Within r2SCAN+rVV10, V2O5 in P-62m is found to have a volume of 14.9 Å³ per atom. As measured, V2O5 (Pmmn) has a volume of 12.80 Å³/atom (292 K, diffraction).
Within r2SCAN+rVV10, MnSc2HfSe6 in P-1 is found to have a volume of 23.5 Å³ per atom.
Within r2SCAN+rVV10, FeSi2P6 in P1 (non-spin-polarized) is found to have a volume of 15.7 Å³ per atom.
Within DFT-r2SCAN, BaMgS2 in Pnma is found to have a net magnetic moment of 0.00 μB per atom.
Mg3TiO4 in P-3m1 was studied in r2SCAN+U (remark: the magnetic order is undecided), where its largest atomic moment equals 1.32 μB, its magnetisation equals 0.10 T and its lead of parallel spins over the best other order equals -59 meV per magnetic atom.
Within DFT-r2SCAN, Tc5RuSb in P21/m (no spin) is found to have a formation energy of 0.00 eV per atom.
Pd5Si2F2 in P21 was studied in DFT-r2SCAN, where its density equals 7.09 g/cm³, its energy above competing phases equals 132 meV/atom, its cohesive energy equals 4.72 eV/atom and its states at Fermi level equals 0.27 per eV per atom.
AuCr2SbO4 in C2/m was studied in r2SCAN+U+rVV10, where its formation energy equals -1.57 eV per atom.
Within r2SCAN+U, Na9Fe4Mo5O24(PO4) in R3m is found to have a volume of 13.0 Å³ per atom.
Cu3Pd(P2O7)2 in P-1 was studied in r2SCAN+rVV10, where its volume equals 11.6 Å³ per atom.
Within DFT-r2SCAN, V3Sn2 in R-3m is found to have a density of 6.98 g/cm³, a cohesive energy of 4.18 eV/atom and a states at Fermi level of 0.581 per eV per atom.
Au2UTe6 in C2/m was studied in r2SCAN+rVV10, where its formation energy equals -0.32 eV per atom.
W7Cr in Im-3m (double counting: fixed, bands: r2scan, kelvin: 600) was studied in r2SCAN+DMFT at 600 K with a fixed double counting, where its magnetic ions' share of the states at the poorer edge of the gap by DMFT, taken as 0 if there is no gap or a wide band sets it equals 0.00 %.
CrNiC in R-3m was studied in DFT-r2SCAN, where its formation energy equals 0.25 eV per atom.
Sc5Pt2Sb in I4/mcm (non-spin-polarized) was studied in DFT-r2SCAN, where its bulk modulus equals 88 GPa.
Nb2N in Pnnm was studied in DFT-r2SCAN, where its formation energy equals -1.02 eV per atom. As measured, Nb2N (β, hexagonal, L'3 type, P63/mmc) has a formation enthalpy of -61.1 kcal/mol, or -0.883 eV/atom (298 K).
VNi8Si2 in Immm was studied in DFT-r2SCAN, where its bulk modulus equals 220 GPa.
Within DFT-r2SCAN, YSiO2N in Pnma is found to have a volume of 9.6 Å³ per atom. When YSiO2N (Cmcm) is measured, the volume is 12.95 Å³/atom (diffraction).
AuGaSiF6 in P3 was studied in DFT-r2SCAN, where its net magnetic moment equals 0.01 μB per atom.
Within DFT-r2SCAN, the (110) surface plane of Sr3YFe4Sn12 in Pm-3n is found to have a work function of 3.62 eV.
alpha-Li2O was studied in DFT-r2SCAN, where its density equals 2.06 g/cm³ and its cohesive energy equals 3.97 eV/atom. Experiment gives it a density of 2.013 g/cm³ (given as specific gravity) and a cohesive energy of 4.04 eV per atom (atomization energy per formula unit).
AgScS2 in P3m1 was studied in QSGW with the vertex, where its band gap by QSGW with the vertex equals 2.93 eV and its least direct gap by QSGW with the vertex equals 3.35 eV.
Within r2SCAN+U, In3MoO6 in R3 is found to have a calculated band gap of 1.01 eV.
Within r2SCAN+U, InTi2RuO5 in C2/m is found to have a volume of 11.7 Å³ per atom.
Li3Fe2O5 in C2/c was studied in r2SCAN+U, where its volume equals 8.5 Å³ per atom.
Pb2ScOsO6 in R3 was studied in DFT-HSE06 (remark: the magnetic order is undecided), where its largest atomic moment equals 1.43 μB and its magnetisation equals 0.00 T.
Within DFT-r2SCAN, the (0001) surface plane of Mn3Pd in P63/mmc is found to have a surface energy of 1.53 J/m².
Within DFT-r2SCAN, BeTe in F-43m is found to have a density of 5.01 g/cm³, an energy above competing phases of -465 meV/atom and a cohesive energy of 3.50 eV/atom. When it is measured, the density is 5.09 g/cm³ and the cohesive energy is 661 kJ/mol (heats of formation).
Within r2SCAN+rVV10, CuAu2TiSe4 in R-3m (remark: the magnetic order is undecided) is found to have a net magnetic moment of 0.04 μB per atom.
Within DFT-r2SCAN, MoFe3Au3ZnSn in P4mm (remark: the magnetic order is undecided) is found to have a net magnetic moment of 0.76 μB per atom.
Within DFT-r2SCAN, the (100) surface plane of wurtzite-derived Mg2SbN3 is found to have an ionization potential of 5.06 eV.
CuSe in F-43m was studied in r2SCAN+rVV10, where its formation energy equals -0.17 eV per atom. Experiment gives CuSe (P63/mmc) a formation enthalpy of -39.6 kJ/mol (at 298 K, by calorimetry).